Simulation summary

In the lab, CaGeO3 (Pnma) shows a volume of 10.32 Å³/atom (diffraction). r²SCANh predicts that CaGeO3 [C2/c] has a volume of 13 Å³ per atom.